First-principles data

Task: estimate the DFT (r2SCAN) result for ordered Hg$_{0.5}$Zn$_{0.5}$S (space group Cm) (remark: without LO-TO splitting).
Answer: highest zone-center phonon frequency 322 cm⁻¹

Task: estimate the EAM (force field) result for Ti$_6$PdAg (space group Pm-3) (remark: without LO-TO splitting).
Answer: highest zone-center phonon frequency 386 cm⁻¹

Q: What does PET-MAD-S 1.6 (machine-learned potential) give for Li$_2$CdSnTe$_3$Se (space group Cm) (remark: without LO-TO splitting)?
A: The highest zone-center phonon frequency is 351 cm⁻¹.

Task: estimate the PET-MAD-S 1.6 (machine-learned potential) result for Ca$_3$STe$_2$ (space group I4/mmm) (remark: without LO-TO splitting).
Answer: highest zone-center phonon frequency 257 cm⁻¹

Q: What does DFT (r2SCAN) give for OsRuP$_4$ (space group P2/m) (remark: without LO-TO splitting)?
A: The highest zone-center phonon frequency is 523 cm⁻¹.

Task: estimate the DFT (r2SCAN) result for ScCu$_4$Cd (space group F-43m) (+2.4% biaxial strain in the (110) plane) (remark: without LO-TO splitting).
Answer: highest zone-center phonon frequency 288 cm⁻¹

Task: estimate the rVV10 result for 4H-GaSe (+1% uniaxial strain along [11-20]) (remark: without LO-TO splitting).
Answer: highest zone-center phonon frequency 286 cm⁻¹
When unstrained GaSe (ε, P-6m2) is measured, the highest zone-centre phonon is 308 cm⁻¹ (298 K, A1' mode, Raman).

Q: What does DFT (LDA) give for NaCl-type CdS (+0.5% biaxial strain in the (110) plane) (remark: without LO-TO splitting)?
A: The highest zone-center phonon frequency is 146 cm⁻¹.
Measurements on CdS (F-43m) find a highest zone-centre phonon of 246 cm⁻¹ (film, 4.1 nm, 100 K, in situ resonant Raman).

Task: estimate the PET-OMAD-S (machine-learned potential) result for BaPdSnSi$_2$ (space group I4mm) (remark: without LO-TO splitting).
Answer: highest zone-center phonon frequency 278 cm⁻¹

Task: estimate the hybrid DFT (HSE06) result for YRu (space group Pm-3m) (remark: without LO-TO splitting).
Answer: highest zone-center phonon frequency 168 cm⁻¹

Q: What does DFT (r2SCAN) give for Cd$_4$SnSe$_5$ (space group I4/mmm) (-2% uniaxial strain along [110]) (remark: without LO-TO splitting)?
A: The highest zone-center phonon frequency is 162 cm⁻¹.

Q: What does r2SCAN+D3(BJ)-ATM give for Mg$_2$SiO$_4$ (space group P-3m1) (+2% biaxial strain in the (0001) plane) (remark: without LO-TO splitting)?
A: The highest zone-center phonon frequency is 983 cm⁻¹.
When unstrained Mg2SiO4 (Fd-3m) is measured, the highest zone-centre phonon is 834 cm⁻¹ (Raman).

Task: estimate the SevenNet-0 (machine-learned potential) result for GeTiO$_4$ (space group Cc) (+2% biaxial strain in the (100) plane, other dimensions held) (remark: without LO-TO splitting).
Answer: highest zone-center phonon frequency 985 cm⁻¹

Q: What does MACE-MPA-0 (machine-learned potential) give for AgInAu$_2$Sn$_2$ (space group R3m) (remark: without LO-TO splitting)?
A: The highest zone-center phonon frequency is 130 cm⁻¹.

Task: estimate the DFT (PBEsol) result for ScNb$_2$Mn$_3$ (space group P4/mmm) (at 8 GPa) (remark: without LO-TO splitting).
Answer: highest zone-center phonon frequency 297 cm⁻¹

Task: estimate the PET-OMat-S (machine-learned potential) result for NaNO$_2$ (space group Imm2) (at 5 GPa) (remark: without LO-TO splitting).
Answer: highest zone-center phonon frequency 1336 cm⁻¹
As measured, NaNO2 (Imm2) at ambient pressure has a highest zone-centre phonon of 1327 cm⁻¹ (powder, Raman).

Task: estimate the PET-MAD-S 1.6 (machine-learned potential) result for Hf$_2$GaBi$_3$ (space group P-4m2) (-4.5% biaxial strain in the (001) plane) (remark: without LO-TO splitting).
Answer: highest zone-center phonon frequency 210 cm⁻¹

Task: estimate the DFT (PBEsol) result for HfCu$_3$ (space group Pm-3m) (on the lattice of VCu3) (remark: without LO-TO splitting).
Answer: highest zone-center phonon frequency 246 cm⁻¹

Q: What does DFT (PBEsol) give for AgIn$_3$Sb$_2$Te$_2$ (space group P-4m2) (+3% biaxial strain in the (001) plane, other dimensions held) (remark: without LO-TO splitting)?
A: The highest zone-center phonon frequency is 164 cm⁻¹.

Q: What does SevenNet-l3i5 (machine-learned potential) give for Ru$_2$AuAl$_3$ (space group Cmmm) (remark: without LO-TO splitting)?
A: The highest zone-center phonon frequency is 352 cm⁻¹.

Task: estimate the PET-OMAD-S (machine-learned potential) result for AlGa$_3$AsSb$_3$ (space group Pmm2) (remark: without LO-TO splitting).
Answer: highest zone-center phonon frequency 328 cm⁻¹

Task: estimate the DFT (PBEsol) result for InGa$_2$Al$_3$As$_6$ (space group P3m1) (+4.5% biaxial strain in the (0001) plane) (remark: without LO-TO splitting).
Answer: highest zone-center phonon frequency 352 cm⁻¹

Task: estimate the MACE-MPA-0 (machine-learned potential) result for ScRuNiIn (space group F-43m) (remark: without LO-TO splitting).
Answer: highest zone-center phonon frequency 198 cm⁻¹

Task: estimate the vdW-DF2 result for PdSn$_2$ (space group Fm-3m) (remark: without LO-TO splitting).
Answer: highest zone-center phonon frequency 104 cm⁻¹

Task: estimate the HISS result for NaICl (space group P1) (remark: without LO-TO splitting).
Answer: highest zone-center phonon frequency 324 cm⁻¹

Q: What does hybrid DFT (HSE06) give for Zr$_3$N$_2$ (space group R-3m) (remark: without LO-TO splitting)?
A: The highest zone-center phonon frequency is 500 cm⁻¹.

Q: What does DFT (r2SCAN) give for InGa$_4$P$_2$Sb$_3$ (space group R3m) (at 2 GPa) (remark: without LO-TO splitting)?
A: The highest zone-center phonon frequency is 366 cm⁻¹.

Task: estimate the MACE-MPA-0 (machine-learned potential) result for Au$_4$SrAs$_2$ (space group R-3m) (remark: without LO-TO splitting).
Answer: highest zone-center phonon frequency 117 cm⁻¹

Q: What does DFT (r2SCAN) give for Co2PtPdSi2 (space group P4mm) (+0.75% uniaxial strain along [110]) (remark: without LO-TO splitting)?
A: The highest zone-center phonon frequency is 434 cm⁻¹.

Task: estimate the PET-OMat-S (machine-learned potential) result for CsAgSnCl$_6$ (space group P312) (remark: without LO-TO splitting).
Answer: highest zone-center phonon frequency 273 cm⁻¹

Q: What does optB86b-vdW give for BeSe (space group P-3m1) (remark: without LO-TO splitting)?
A: The highest zone-center phonon frequency is 501 cm⁻¹.
Experiment gives BeSe (F-43m) a highest zone-centre phonon of 501 cm⁻¹ (film, Raman scattering).

Task: estimate the DFT (r2SCAN) result for SrRuO3 (space group I4/mcm) (-2% uniaxial strain along [001]) (remark: without LO-TO splitting).
Answer: highest zone-center phonon frequency 715 cm⁻¹